Calculated properties

vacancy-ordered double perovskite Cs₂TeI₆
functional: hybrid DFT (HSE06)
calculated bandgap: 2.07 eV
experimental value: optical gap 1.59 eV (UV-vis reflectance)

TiPt₂Se₆ [P3̄m1], at 8 GPa
functional: GFN1-xTB (tight binding)
remark: without LO-TO splitting
highest optical phonon frequency at Γ: 285 cm-1

Co₃NiAl₄ [Im3̄m]
functional: DFT (r2SCAN)
frequency of the lowest Γ-point optical mode (negative values denote imaginary frequencies): 171.9 cm-1

Al₂Se₅ [I4/m], uniaxial strain ∥ [100]: -1%
functional: DFT-PBEsol
strain energy: 0.423 meV/atom
uniaxial normal stress (compression negative): -0.584 GPa

In5GaS8 [I-4], -1% uniaxial strain along [110]
functional: hybrid DFT (HSE06)
near-Fermi-level density of states (DOS, window half-width ≈ 0.4 eV): 0.225 states/eV per atom
strain energy: 0.549 meV/atom
uniaxial normal stress (compression negative): -0.724 GPa

Ru₂CuAl₃ [P4/mmm]
functional: WC
near-Fermi-level density of states (DOS, window half-width ≈ 0.2 eV): 0.376 states/eV per atom

Se [P3₁21], strained +0.75% in shear between [112̄0] and [0001]
functional: HSE06+D3(BJ)
calculated minimum direct energy gap: 1.211 eV
experimental value: unstrained Se (P3221): smallest direct gap 1.95 eV (at an unstated temperature)

MoRh₂ [Cmcm]
functional: DFT (LDA)
volume per atom: 13.7 Å³/atom